Compound  Space group  System  Theory  Remark  Result  measured
anti-CdI2-type Ti2O  P-3m1  (10-10) surface, 10.3 Å film  PBE  -  density of states within about 0.2 eV of the Fermi energy 1.226 states/eV per atom  -
YSc4AlN6  No. 12  -  PET-MAD-S 1.6 (machine-learned potential)  -  VRH shear modulus G 143.7 GPa; isotropic Young's modulus in the Voigt–Reuss–Hill (VRH) scheme 344.0 GPa; highest Gamma-point phonon wavenumber of the calculated cell 704.5 cm⁻¹; mixing enthalpy with respect to C2/m YSc5N6 and C2/m YAl5N6 52.61 meV atom⁻¹; VRH Poisson's ratio 0.197; polycrystalline longitudinal sound velocity 9.099 km/s  -
ordered WSe1.75Te0.25  No. 8  -  PBE+D3(BJ)  -  a-axis lattice constant 26.54 angstrom; b lattice parameter 3.308 angstrom; c-axis length 5.723 angstrom  -
ordered Mg0.5Hg0.5Se0.5Te0.5  No. 160  (11-20) slab, thickness t = 8.9 Å  SevenNet-0 (machine-learned potential)  -  surface energy 0.20 J m⁻²  -
NaSrPbLaTi4O12  No. 111  -  r²SCAN+rVV10  -  electron effective mass 0.70 m_e  -
NiFe  No. 166  (10-10) slab, thickness t = 3.6 Å  PBE  -  average distance from each atom to its closest neighbor 2.408 angstrom; z_max − z_min of the slab's atomic positions 2.710 angstrom; separation of the closest pair of atoms 2.386 angstrom  -
NbO2 (niobium(IV) oxide)  No. 88  neutral oxygen interstitial (O_i), calculated in a cell of 24 atoms  PBEsol  doubtful: the moment doesn't fit the electron count, so bands are partly filled on this k-mesh  calculated largest energy gap near the Fermi level 1.352 eV; calculated HOMO-LUMO energy gap ΔEHL 0.000 eV  NbO2 (distorted rutile, body-centred tetragonal, I41/a): band gap 0.88 eV (film, resistance versus temperature)
NbTiN2  No. 164  (10-10) slab, thickness t = 5.0 Å  AM05  -  density of states within about 0.2 eV of the Fermi energy 0.601 states/eV per atom  -
ordered Mg0.4Cd0.4Hg0.2Te  No. 160  antimony dopant on a cadmium site (Sb_Cd) (site 1 of 2), 25% Sb-doped  PBEsol  -  calculated HOMO-LUMO energy gap ΔEHL 0.000 eV  -
ordered Ga0.8Al0.1In0.1As  No. 81  -  r2SCAN  -  calculated band gap Eg 0.93 eV  -
Li2CdGeS4  Pmn21  -  PBE  -  direction-averaged hole mass mh (harmonic mean) 0.812 m_e  -
SiC3  No. 115  -  revPBE  -  cell volume per atom 8.1 Å3/atom  -
TiSi (titanium monosilicide)  -  film, in (010) orientation,, approx. thickness 8 Å, Ta instead of the outermost Ti  PBEsol  -  density of states within about 0.2 eV of the Fermi energy 0.671 states/eV per atom  -
Pt2Al3  No. 164  (10-10) slab, thickness t = 3.6 Å  r²SCAN+D3(BJ)-ATM  -  E_vac − EF 4.62 eV  -
LiOsO3 (lithium osmate)  No. 167  (11-20) slab, thickness t = 7.6 Å  PBEsol  -  average distance from each atom to its closest neighbor 1.861 angstrom; z_max − z_min of the slab's atomic positions 7.574 angstrom; separation of the closest pair of atoms 1.751 angstrom  -
Nb2AlC MAX phase  -  neutral aluminum monovacancy (V_Al), 32-atom supercell, referenced to the pure elements  PBE  doubtful: it includes the strain energy of another functional's geometry  defect formation energy 3.15 eV  -